{"formula": "trigonal Al₃AsSb₂", "sg": "P3m1", "case": "-3% isotropic strain within the (112̄0) plane", "xc": "DFT-PBE", "lattice parameter a [Å]": 4.220, "cell length c [Å]": 10.19, "mass density [g/cm^3]": 4.116, "avg. NN distance rNN [Å]": 2.542, "shortest Sb–neighbor distance in the first coordination shell [Å]": 2.610, "longest center-to-vertex distance in the Sb coordination polyhedron [Å]": 2.640}
{"formula": "Sn2ZrTiO6", "sg": "Amm2", "xc": "DFT-PBE", "lattice parameter a [Å]": 3.934, "b lattice parameter [Å]": 7.882, "cell length c [Å]": 9.389, "mass density [g/cm^3]": 5.389, "avg. NN distance rNN [Å]": 2.000, "shortest interatomic distance involving Sn [Å]": 2.321}
{"formula": "monoclinic Sn₃Ge₂SiN₈", "sg": "Pm", "case": "+1% isotropic strain within the (001) plane", "xc": "DFT-r2SCAN", "lattice parameter a [Å]": 8.450, "b lattice parameter [Å]": 3.248, "cell length c [Å]": 8.393, "mass density [g/cm^3]": 5.343, "avg. NN distance rNN [Å]": 1.865, "shortest N–neighbor distance in the first coordination shell [Å]": 1.730}
{"formula": "rhombohedral Si₅P₆O₂₅", "sg": "R3̄", "case": "+1.2% isotropic strain within the (0001) plane", "xc": "DFT-PBE", "lattice parameter a [Å]": 8.077, "cell length c [Å]": 24.20, "mass density [g/cm^3]": 2.647, "avg. NN distance rNN [Å]": 1.566, "shortest Si–neighbor distance in the first coordination shell [Å]": 1.607, "longest center-to-vertex distance in the Si coordination polyhedron [Å]": 1.805}
{"formula": "rhombohedral ordered InP₀.₅As₀.₅", "sg": "R3m", "xc": "DFT-PBE", "lattice parameter a [Å]": 4.294, "cell length c [Å]": 21.05, "mass density [g/cm^3]": 4.972, "avg. NN distance rNN [Å]": 2.608}
{"formula": "rhombohedral CoNi₂WO₆", "sg": "R3", "case": "external pressure of 6 GPa", "xc": "DFT-PBE", "lattice parameter a [Å]": 4.999, "cell length c [Å]": 14.00, "mass density [g/cm^3]": 7.501, "avg. NN distance rNN [Å]": 1.944, "shortest W–neighbor distance in the first coordination shell [Å]": 1.895, "longest center-to-vertex distance in the W coordination polyhedron [Å]": 2.005}
{"formula": "rhombohedral VNiF", "sg": "R3m", "case": "-2.25% isotropic strain within the (0001) plane", "xc": "DFT-PBE", "lattice parameter a [Å]": 2.561, "cell length c [Å]": 17.75, "mass density [g/cm^3]": 6.354, "avg. NN distance rNN [Å]": 2.202, "shortest Ni–neighbor distance in the first coordination shell [Å]": 2.465, "longest center-to-vertex distance in the Ni coordination polyhedron [Å]": 2.561}
{"formula": "GeSi4C5", "sg": "I-4m2", "case": "-2.4% uniaxial strain along [110]", "xc": "DFT-PBEsol", "lattice parameter a [Å]": 3.084, "cell length c [Å]": 22.12, "mass density [g/cm^3]": 3.869, "avg. NN distance rNN [Å]": 1.890, "shortest Si–neighbor distance in the first coordination shell [Å]": 1.879, "longest center-to-vertex distance in the Si coordination polyhedron [Å]": 1.888}
{"formula": "defect chalcopyrite CdGa2Te4", "sg": "I-4", "case": "+0.75% uniaxial strain along [001]", "xc": "DFT-PBE", "lattice parameter a [Å]": 6.232, "cell length c [Å]": 12.08, "mass density [g/cm^3]": 5.395, "avg. NN distance rNN [Å]": 2.702, "shortest Cd–neighbor distance in the first coordination shell [Å]": 2.866, "longest center-to-vertex distance in the Cd coordination polyhedron [Å]": 2.866, "expt.": "unstrained CdGa2Te4 (defect chalcopyrite, I-4): density 5.77 g/cm³; unstrained CdGa2Te4 (thiogallate, I-4): a = 6.093, c = 11.81 Å"}
{"formula": "cubic perovskite NaNbO₃", "xc": "DFT-r2SCAN", "lattice parameter a [Å]": 3.947, "mass density [g/cm^3]": 4.427, "avg. NN distance rNN [Å]": 2.137, "expt.": "a = 3.942 Å (cubic perovskite); NaNbO3 (Pbcm): density 4.57 g/cm³ (theoretical (X-ray) density)"}
{"formula": "AlPS4", "sg": "P-42c", "xc": "PBE+D3(BJ)", "lattice parameter a [Å]": 5.682, "mass density [g/cm^3]": 2.210, "avg. NN distance rNN [Å]": 2.099, "shortest P–neighbor distance in the first coordination shell [Å]": 2.067, "longest center-to-vertex distance in the P coordination polyhedron [Å]": 2.067}
{"formula": "trigonal NbWSe₂Te₂", "sg": "P3m1", "case": "uniaxial strain ε = +3.6% along [11̄00]", "xc": "rev-vdW-DF2", "lattice parameter a [Å]": 3.576, "cell length c [Å]": 13.33, "mass density [g/cm^3]": 7.938, "avg. NN distance rNN [Å]": 2.644, "shortest Te–neighbor distance in the first coordination shell [Å]": 2.739, "longest center-to-vertex distance in the Te coordination polyhedron [Å]": 2.820}
{"formula": "orthorhombic GeSi₂O₆", "sg": "C222", "case": "external pressure of 4 GPa", "xc": "DFT-PBE", "lattice parameter a [Å]": 5.147, "b lattice parameter [Å]": 8.965, "cell length c [Å]": 5.694, "mass density [g/cm^3]": 2.841, "avg. NN distance rNN [Å]": 1.636}
{"formula": "Cd2HfSnO6", "sg": "I4mm", "case": "at 6 GPa", "xc": "DFT-PBEsol", "lattice parameter a [Å]": 5.664, "cell length c [Å]": 8.133, "mass density [g/cm^3]": 7.867, "avg. NN distance rNN [Å]": 2.062, "average nearest-neighbor distance at the 4-coordinate Cd site [Å]": 2.371}
{"formula": "GaAlN2", "sg": "P3m1", "xc": "DFT-r2SCAN", "lattice parameter a [Å]": 3.147, "cell length c [Å]": 15.27, "mass density [g/cm^3]": 4.745, "avg. NN distance rNN [Å]": 1.909, "shortest Al–neighbor distance in the first coordination shell [Å]": 1.892, "longest center-to-vertex distance in the Al coordination polyhedron [Å]": 1.908}
{"formula": "rhombohedral ordered Sn₀.₁₂₅Ge₀.₁₂₅Si₀.₇₅", "sg": "R3m", "xc": "DFT-PBEsol", "lattice parameter a [Å]": 7.919, "cell length c [Å]": 9.674, "mass density [g/cm^3]": 3.412, "avg. NN distance rNN [Å]": 2.402}
{"formula": "tetragonal ordered Ge₀.₅Si₂.₅N₄", "sg": "I4̄", "case": "-3% isotropic strain within the (001) plane", "xc": "DFT-PBE", "lattice parameter a [Å]": 6.340, "cell length c [Å]": 6.800, "mass density [g/cm^3]": 3.950, "avg. NN distance rNN [Å]": 1.741, "shortest N–neighbor distance in the first coordination shell [Å]": 1.722, "longest center-to-vertex distance in the N coordination polyhedron [Å]": 1.835}
{"formula": "orthorhombic FeNiB₂", "sg": "Amm2", "case": "-1% isotropic strain within the (001) plane", "xc": "DFT-PBEsol", "lattice parameter a [Å]": 2.961, "b lattice parameter [Å]": 2.826, "cell length c [Å]": 7.329, "mass density [g/cm^3]": 7.373, "avg. NN distance rNN [Å]": 1.955, "shortest Fe–neighbor distance in the first coordination shell [Å]": 2.104}
{"formula": "monoclinic AgCuAl₂", "sg": "P2/m", "case": "+2.4% isotropic strain within the (001) plane", "xc": "DFT-PBE", "lattice parameter a [Å]": 4.742, "b lattice parameter [Å]": 2.969, "cell length c [Å]": 4.848, "mass density [g/cm^3]": 5.952, "avg. NN distance rNN [Å]": 2.651, "shortest Cu–neighbor distance in the first coordination shell [Å]": 2.651}
{"formula": "trigonal W₂Mo₂S₃Se₅", "sg": "P3m1", "case": "-3% isotropic strain within the (0001) plane", "xc": "PBE+D3(BJ)", "lattice parameter a [Å]": 3.134, "cell length c [Å]": 25.32, "mass density [g/cm^3]": 8.101, "avg. NN distance rNN [Å]": 2.452, "shortest W–neighbor distance in the first coordination shell [Å]": 2.397, "longest center-to-vertex distance in the W coordination polyhedron [Å]": 2.520}
{"formula": "orthorhombic RuWO₅", "sg": "Amm2", "case": "+1.5% isotropic strain within the (010) plane", "xc": "DFT-r2SCAN", "lattice parameter a [Å]": 3.796, "b lattice parameter [Å]": 3.886, "cell length c [Å]": 12.55, "mass density [g/cm^3]": 6.547, "avg. NN distance rNN [Å]": 1.893, "shortest Ru–neighbor distance in the first coordination shell [Å]": 1.898}
{"formula": "cubic perovskite SrSnO₃", "case": "uniaxial strain ε = +2% along [111]", "xc": "DFT-PBE", "lattice parameter a [Å]": 4.126, "mass density [g/cm^3]": 6.016, "avg. NN distance rNN [Å]": 2.229, "shortest Sr–neighbor distance in the first coordination shell [Å]": 2.893, "longest center-to-vertex distance in the Sr coordination polyhedron [Å]": 2.942, "mean lateral strain ε_lat [%]": -0.512, "expt.": "unstrained SrSnO3 (orthorhombic, Pnma): density 6.56 g/cm³ (powder, X-ray density)"}
{"formula": "rhombohedral GaAlAsSb", "sg": "R3m", "case": "+0.8% isotropic strain within the (0001) plane", "xc": "DFT-PBE", "lattice parameter a [Å]": 4.280, "cell length c [Å]": 20.68, "mass density [g/cm^3]": 4.453, "avg. NN distance rNN [Å]": 2.551, "shortest Sb–neighbor distance in the first coordination shell [Å]": 2.651, "longest center-to-vertex distance in the Sb coordination polyhedron [Å]": 2.688}
{"formula": "Ag2Cu7Sn3", "sg": "P3m1", "xc": "DFT-PBEsol", "lattice parameter a [Å]": 4.378, "cell length c [Å]": 10.81, "mass density [g/cm^3]": 9.408, "avg. NN distance rNN [Å]": 2.610}
{"formula": "Ge3SiO8", "sg": "Cmmm", "xc": "DFT-PBE", "lattice parameter a [Å]": 6.237, "b lattice parameter [Å]": 6.262, "cell length c [Å]": 5.713, "mass density [g/cm^3]": 5.566, "avg. NN distance rNN [Å]": 1.847}
{"formula": "tetragonal Ba₃Sn₂", "sg": "P4₃2₁2", "case": "uniaxial strain ε = -1.5% along [001]", "xc": "DFT-r2SCAN", "lattice parameter a [Å]": 6.695, "cell length c [Å]": 17.79, "mass density [g/cm^3]": 5.411, "avg. NN distance rNN [Å]": 3.335, "shortest Sn–neighbor distance in the first coordination shell [Å]": 2.970, "longest center-to-vertex distance in the Sn coordination polyhedron [Å]": 2.970}
{"formula": "orthorhombic Fe₂CoPt₃Ni₂", "sg": "Pmm2", "case": "+0.5% isotropic strain within the (001) plane", "xc": "DFT-PBEsol", "lattice parameter a [Å]": 3.726, "b lattice parameter [Å]": 3.738, "cell length c [Å]": 7.260, "mass density [g/cm^3]": 14.34, "avg. NN distance rNN [Å]": 2.582, "shortest Pt–neighbor distance in the first coordination shell [Å]": 2.567}
{"formula": "monoclinic Zr₄Cr₃N₇", "sg": "C2/m", "xc": "DFT-PBEsol", "lattice parameter a [Å]": 9.681, "b lattice parameter [Å]": 4.443, "cell length c [Å]": 6.977, "mass density [g/cm^3]": 6.927, "avg. NN distance rNN [Å]": 2.119, "β (conventional cell) [deg]": 98.57}
{"formula": "rhombohedral Zn₂InMn₃O₈", "sg": "R3̄m", "xc": "PBE+U", "lattice parameter a [Å]": 6.105, "cell length c [Å]": 15.23}
{"formula": "tetragonal Pb₂ZrTiO₆", "sg": "P4mm", "case": "uniaxial strain ε = +1.5% along [110]", "xc": "DFT-PBE", "lattice parameter a [Å]": 5.708, "cell length c [Å]": 4.384, "mass density [g/cm^3]": 7.551, "avg. NN distance rNN [Å]": 2.048, "shortest Zr–neighbor distance in the first coordination shell [Å]": 1.973, "longest center-to-vertex distance in the Zr coordination polyhedron [Å]": 2.126}
{"formula": "orthorhombic Re₃B", "sg": "Cmcm", "case": "external pressure of 6 GPa", "xc": "DFT-PBE", "lattice parameter a [Å]": 2.888, "b lattice parameter [Å]": 9.352, "cell length c [Å]": 7.302, "mass density [g/cm^3]": 19.18, "avg. NN distance rNN [Å]": 2.223, "expt.": "Re3B (Cmcm): a = 2.89, b = 9.313, c = 7.258 Å (diffraction, on the paper's own axes); Re3B (orthorhombic, Cmcm) at ambient pressure: density 19.36 g/cm³ (theoretical density)"}
{"formula": "rhombohedral HgCdSTe", "sg": "R3m", "case": "external pressure of 1 GPa", "xc": "DFT-PBEsol", "lattice parameter a [Å]": 4.329, "cell length c [Å]": 21.33, "mass density [g/cm^3]": 6.801, "avg. NN distance rNN [Å]": 2.597, "shortest S–neighbor distance in the first coordination shell [Å]": 2.529, "longest center-to-vertex distance in the S coordination polyhedron [Å]": 2.581}